Q: What does vdW-DF-cx give for Au3InSb (space group P2/m) (-1.5% uniaxial strain along [001])?
A: The electronic density of states near the Fermi level (within about 0.2 eV) is 0.353 states/eV per atom.

Task: estimate the r²SCAN+rVV10 result for Fe3Se4 (triiron tetraselenide) (space group C2/m, no. 12) (FM spin arrangement).
Answer: electronic density of states near the Fermi level (within about 0.4 eV) 0.576 states/eV per atom, spin polarization near EF -17.63 % and maximum local spin moment 1.679 μ_B
Measurements on Fe3Se4 (monoclinic Cr3S4 type, C2/m) find an ordered moment of 2.27 μB (powder, for Fe, 4.2 K, neutron diffraction).

Task: estimate the PBE result for GeSi2O6 (space group C222) (+2.25% biaxial strain in the (001) plane).
Answer: maximum first-shell Ge–neighbour separation r_max 1.750 Å and lattice strain perpendicular to the (001) planes -2.842 %

Task: estimate the PBEsol result for In2 N8 Si3 Zn3 (space group Pm, no. 6) (-1% uniaxial strain parallel to [100]).
Answer: electron effective mass 0.22 m_0

Task: estimate the MACE-MPA-0 (machine-learned potential) result for Cd1 Mg6 O7 (space group R-3m, no. 166).
Answer: elastic constant C44 81.94 GPa, Poisson's ratio νH in the Hill approximation 0.236, longitudinal sound velocity vl (polycrystalline) 7.939 km/s, S-wave velocity of the polycrystalline material 4.667 km/s and Debye temperature from elastic constants 710.2 K

Task: estimate the PBE+D4 result for Cd1 Se1 Te1 Zn1 (space group Pmm2, no. 25) (-2% uniaxial strain parallel to [010]).
Answer: electron effective mass 0.07 m_0

Task: estimate the PBEsol result for ZrN (zirconium(III) nitride) (space group P6_3/mmc, no. 194) (-1% uniaxial strain parallel to [0001]).
Answer: atomic volume 11.7 Å³ per atom
Experimentally, unstrained ZrN (Fm-3m) has a volume of 11.99 Å³/atom (diffraction).

Task: estimate the PBEsol result for PbSi5Ge6 (space group P3m1).
Answer: electronic density of states near the Fermi level (within about 0.4 eV) 0.142 states/eV per atom

Task: estimate the PBE result for Zr3SiO8 (space group Amm2) (remark: doubtful).
Answer: harmonic average of the effective mass of holes over crystal directions 2.432 m_0

Task: estimate the HSE06@PBE result for Ga3PAs2 (space group Cm).
Answer: computed smallest direct gap 1.320 eV

Q: What does r²SCAN give for Sr2ZrRuO6 (space group P4/mmm) (remark: not the ground state)?
A: The heat of formation is -2.82 eV/atom.

Task: estimate the PBE+D3 result for NaCl-type cerium monocarbide (lattice parameters set to CeN values).
Answer: electronic density of states near the Fermi level (within about 0.2 eV) 0.868 states/eV per atom

Q: What does PBE+D3(BJ) give for monoclinic indium(II) selenide (space group C2/m, no. 12)?
A: The bulk elastic modulus is 33 GPa.
In the lab, it shows a bulk modulus of 44 GPa (equation-of-state fit).

Task: estimate the MACE-MPA-0 (machine-learned potential) result for Ge1 Sb4 Sn1 Te8 (space group C2/m, no. 12).
Answer: frequency of the lowest Γ-point optical mode (negative values denote imaginary frequencies) 19.48 1/cm

Task: estimate the RPBE result for Cu1 Ru4 Ta2 Ti3 (space group P4mm, no. 99).
Answer: electronic density of states near the Fermi level (within about 0.2 eV) 0.464 states/eV per atom

Q: What does HSE06@PBE give for a two-dimensional structure of Pt3 S5 Se1 (biaxially strained in plane by +1.5%) (remark: doubtful)?
A: The VBM depth below vacuum is 6.90 eV.

Task: estimate the PBEsol result for Cd5 Se1 Te4 (space group I4/mmm, no. 139) (-1% uniaxial strain parallel to [110]).
Answer: electronic density of states near the Fermi level (within about 0.2 eV) 0.422 states/eV per atom, E_strain 0.807 meV atom⁻¹ and uniaxial normal stress (compression negative) -0.966 GPa

Q: What does r²SCAN+rVV10 give for Sr2HfRuO6 (space group C2/m) (remark: doubtful: it includes the strain energy of another functional's geometry)?
A: The heat of formation is -2.96 eV/atom.

Q: What does MACE-MPA-0 (machine-learned potential) give for C1 Cd1 S1 Si1 (space group P3m1, no. 156)?
A: The elastic constant C11 is 44.74 GPa, the elastic constant C12 is 64.10 GPa, the elastic constant C13 is 58.23 GPa, the elastic constant C33 is 145.9 GPa and the elastic constant C44 is 7.48 GPa.

Task: estimate the PBE result for loellingite iron diarsenide.
Answer: bulk elastic modulus 141 GPa

Q: What does EAM (force field) give for Ni3 Pd2 Pt3 (space group Pmmm, no. 47)?
A: The frequency of the lowest Γ-point optical mode (negative values denote imaginary frequencies) is 86.78 1/cm.

Q: What does rev-vdW-DF2 give for Mn1 O3 P1 (space group P4mm, no. 99) (remark: not the ground state; doubtful)?
A: The electronic density of states near the Fermi level (within about 0.4 eV) is 0.655 states/eV per atom.

Q: What does HSE06 give for CsRbAgInBr6 (space group F-43m)?
A: The computed E_gap is 1.16 eV.

Task: estimate the PBEsol result for CoPd3Cu2Sn6 (space group P-3m1).
Answer: heat of formation -0.31 eV/atom